Formula, Symmetry, Case, Theory, Remark, Result, experiment
Co5Cu7, Cmmm, -, GGA-PBEsol, -, density 9.365 g/cm³; mean distance to the nearest neighbour 2.473 Å; lattice constant a 5.002 Å; lattice constant b 14.93 Å; lattice constant c 3.511 Å; mean distance from the Co site to its 12 nearest neighbours 2.488 Å, -
HfPt4Sb4Ti2, Aem2, -, HSE, -, density 10.81 g/cm³; mean distance to the nearest neighbour 2.622 Å; lattice constant a 8.793 Å; lattice constant b 8.800 Å; lattice constant c 12.24 Å, -
AgMg6Ni2, P-3m1, -, r²SCAN, -, density 3.994 g/cm³; mean distance to the nearest neighbour 2.687 Å; lattice constant a 4.572 Å; lattice constant c 8.522 Å; mean distance from the Ni site to its 14 nearest neighbours 2.992 Å, -
Hg2MgTe4Zn, R3m, "R3m ordered phase, 10% dissimilar pairs", HSE, -, density 6.235 g/cm³; mean distance to the nearest neighbour 2.762 Å; lattice constant a 4.552 Å; lattice constant c 89.16 Å, -
AuV, P4/mmm, -, r²SCAN, not the ground state; doubtful, density 13.53 g/cm³; mean distance to the nearest neighbour 2.721 Å; lattice constant a 2.721 Å; lattice constant c 4.111 Å; mean distance from the Au site to its 12 nearest neighbours 2.784 Å, -
PrIrSi, P4/nmm, -, GGA-PBEsol, -, density 10.39 g/cm³; mean distance to the nearest neighbour 2.639 Å; lattice constant a 4.053 Å; lattice constant c 7.026 Å; mean distance from the Ir site to its 4 nearest neighbours 2.441 Å, -
GaLi8, I4/mmm, -, GGA-PBEsol, -, density 1.271 g/cm³; lattice constant a 8.937 Å; lattice constant c 4.096 Å, -
CaPdSn2, Cmcm, -, r²SCAN, -, density 6.443 g/cm³; mean distance to the nearest neighbour 2.824 Å; lattice constant a 4.428 Å; lattice constant b 20.19 Å; lattice constant c 4.426 Å; mean distance from the Ca site to its 15 nearest neighbours 3.562 Å, "a = 4.427, b = 11.138, c = 7.456 Å (X-ray diffraction, on the paper's own axes)"